{"compound": "hexagonal InMo3Te3", "space_group": "P63/m", "system": "(10-10) slab", "method": "PET-MAD", "MLIP molecular adsorption energy of H2O (MLIP-relaxed structures) [eV]": -0.26}
{"compound": "hexagonal CsTi3InBi4", "space_group": "P6/mmm", "method": "r2SCAN+rVV10", "mass per unit volume [g/cm^3]": 7.42, "E_hull (compound itself excluded from the hull) [meV per atom]": 50, "cohesive energy Ec [eV per atom]": 3.48, "electronic DOS g(EF) [per eV per atom]": 0.34}
{"compound": "trigonal Ga13Sb12Se13", "space_group": "P3", "method": "r2SCAN+D4", "mass per unit volume [g/cm^3]": 4.97, "E_hull (compound itself excluded from the hull) [meV per atom]": 45}
{"compound": "Zr3P", "space_group": "P42/n", "system": "(001) surface", "method": "DFT (r2SCAN)", "E_vac − EF [eV]": 3.75}
{"compound": "Hf2WC3", "space_group": "C2/m", "system": "(10-1) surface", "method": "DFT (r2SCAN)", "E_vac − EF [eV]": 3.40}
{"compound": "wolframite InTaO4", "space_group": "P2/c", "method": "DFT (r2SCAN)", "mass per unit volume [g/cm^3]": 8.22, "E_hull (compound itself excluded from the hull) [meV per atom]": -59, "cohesive energy Ec [eV per atom]": 6.22}
{"compound": "cubic RuTeS", "space_group": "P213", "system": "(302) slab", "method": "r2SCAN+rVV10", "remark": "may be polar", "E_surf [J/m²]": 1.51}
{"compound": "orthorhombic Sr4InAs3Te", "space_group": "Pbam", "system": "neutral Te vacancy (V_Te), μ_Te at the Te-rich limit", "method": "r2SCAN+rVV10", "formation energy E_f [eV]": 4.39}
{"compound": "Cs2MnSe2", "space_group": "P2/m", "method": "r2SCAN+rVV10", "enthalpy of formation [eV per atom]": -1.27}
{"compound": "monoclinic Zr14O3N13", "space_group": "Pm", "method": "DFT (PBEsol)", "E_hull (compound itself excluded from the hull) [meV per atom]": 67}
{"compound": "rhombohedral Cu2Ga", "space_group": "R3m", "method": "DFT (r2SCAN)", "magnetic moment per atom [μ_B/atom]": 0.00}
{"compound": "rhombohedral TlScO3", "space_group": "R-3", "system": "(01-12) slab", "method": "DFT (r2SCAN)", "E_surf [J/m²]": 1.11}
{"compound": "beta-CdP2", "space_group": "P43212", "experiment": "band gap = 2.02 eV (single crystal, 293 K)", "method": "hybrid DFT (HSE06)", "theoretical bandgap energy [eV]": 2.14}
{"compound": "C49 ZrSi2", "system": "(151) slab", "method": "DFT (r2SCAN)", "E_surf [J/m²]": 1.65}
{"compound": "orthorhombic CaPrGe3", "space_group": "Cmcm", "system": "(131) slab", "method": "DFT (r2SCAN)", "E_vac − EF [eV]": 3.70}
{"compound": "tetragonal B2AsP", "space_group": "I-42d", "method": "DFT (r2SCAN)", "shear modulus μ [GPa]": 155, "modulus of elasticity [GPa]": 349}